DFT results

Within r²SCAN, MnTiF6 [P-1] (-2% biaxial strain in the (010) plane) is found to have a highest spin moment of any atom of 4.373 μB, a strain energy of 1.941 meV/atom and an average in-plane stress (tensile positive) of -1.229 GPa. Within HSE, Hf₄Si₂CN [P-3m1] is found to have a mean density of states in a window of roughly ±0.2 eV centred on EF of 0.288 states/eV per atom, a Hill shear modulus of 110.1 GPa, a Hill-averaged Young's modulus of 274.8 GPa, an elastic tensor component C11 of 289.8 GPa, an elastic tensor component C12 of 108.8 GPa and an elastic tensor component C13 of 129.3 GPa. the Fe-Pt-Ni compound Fe₂PtNi₃ [P4/mmm] was studied in PET-OMat-S (machine-learned potential), where its elastic tensor component C44 equals 106.4 GPa, its ν (Hill average) equals 0.320, its speed of sound (longitudinal, polycrystalline) equals 5.174 km/s, its aggregate shear-wave velocity VS equals 2.664 km/s and its Debye temperature from elastic wave velocities equals 387.5 K. Within HISS, C14H4S12 [P-1] (at 4 GPa) is found to have a theoretical band gap Eg of 1.9 eV. Within EAM (force field), Ti [R-3m] is found to have a V/N of 18 A^3/atom. Experimentally, Ti (P63/mmc) has a volume of 17.64 Å³/atom (diffraction). Within HSE12s, the scandium gold gallium germanide Sc₃AuGa₃Ge₂ [P-62m] (cell parameters taken from Sc₃NiGa₃Ge₂) is found to have a mean density of states in a window of roughly ±0.2 eV centred on EF of 0.425 states/eV per atom. Zn₄SbP₃Cl₄ [Cm] was studied in GAM (remark: doubtful), where its average high-frequency dielectric constant equals 5.149 and its zero-frequency electronic refractive index (directional average) equals 2.269. Within OFR2, the cerium gold silicide CeAu₂Si₂ [I4/mmm] is found to have a magnetization M of 0.2 μ_B/atom. the Ti-Mo-Co compound Ti₃MoCo₄ [R-3m] was studied in GGA-PBEsol, where its formation energy from the elements equals -0.2 eV atom⁻¹. Within WC, the Ti-Ru-Ni-Al compound Ti₃Ru₄Ni₂Al₃ [P-3m1] (ordered, space group P-3m1, 33% unlike pairs) (remark: doubtful: it includes the strain energy of another functional's geometry) is found to have an energy relative to the P-3m1 ordering with 67% unlike pairs of -0.822 meV/atom. Within MS1, the lanthanum copper germanide La₃Cu₄Ge₄ [I-43m] is found to have a theoretical band gap Eg of 0.0 eV. Within HSE, the barium zinc antimonide BaZnSb₂ [P4/nmm] is found to have a V/N of 30 A^3/atom. Within r²SCAN, the Mo-Rh compound MoRh₈ [I4/mmm] is found to have a V/N of 14 A^3/atom. Within GGA-PBEsol, the cadmium magnesium oxide CdMg₃O₄ [R-3m] is found to have a V/N of 10 A^3/atom. the scandium manganese iron carbide ScMnFe₂C [P4/mmm] was studied in HSE03, where its mean density of states in a window of roughly ±0.2 eV centred on EF equals 0.369 states/eV per atom, its DOS spin polarization near EF equals -8.25 % and its highest spin moment of any atom equals 3.084 μB. Within GGA-PBEsol, the tungsten aluminum sulfide WAlS₄ [Pmmm] is found to have a formation energy from the elements of -0.6 eV atom⁻¹.